First-principles data

SrIn2O4 (Pnma), interstitial Sr, in the growth that favours it most; r2SCAN with HSE06 band edges (remark: further charges may be stable); formation energy (charge +2, Fermi level at VBM) 0.56 eV
CsS (010) (Immm) on a C (111) (Fd-3m) substrate; r2SCAN+rVV10; shortest nearest-neighbour distance across the interface 3.10 angstrom
cubic Mn2 S4 Zn1 (Fd-3m), neutral manganese vacancy defect, in the manganese-rich limit; r²SCAN (remark: ends as Zn on Mn's site beside a vacancy of Zn); E_form 3.1 eV
monoclinic cerium phosphate; SCAN (remark: in its own antiferromagnetic order); net magnetization 0.0 μB/atom
YRhIr2B2 (Cmmm); r²SCAN; absolute value of the nuclear quadrupole coupling constant of iridium 363 MHz; highest-frequency Ir NQR line 194 MHz; principal EFG component V_zz at the B site -0.37 ×10²¹ V/m²; absolute value of the nuclear quadrupole coupling constant of boron 0.362 MHz; highest-frequency B NQR line 0.188 MHz
tetragonal Ba1 Mn2 O8 V2 (I41/acd); r²SCAN; AFM ordering temperature (T_N) 62 K; T_MF 246 K; paramagnetic Curie–Weiss temperature -250 K; spin wave (SW) bandwidth W_SW 25 meV; maximum spin-wave velocity 7.8 km s⁻¹; lowest spin-wave speed c_min 3.4 km s⁻¹ [measured: Néel temperature 37 K (for Mn, of the Mn moments)]
GaAl3N4 (Pm); r²SCAN (remark: signs depend on the cell's orientation); electro-optic coefficient r62 -0.38 pm/V; electro-optic coefficient r53 -0.37 pm/V; electro-optic coefficient r23 0.17 pm/V
tetragonal Cu1 Ni1 (P4/nmm); r2SCAN + spin-orbit coupling; MAE per unit volume -0.19 MJ/m³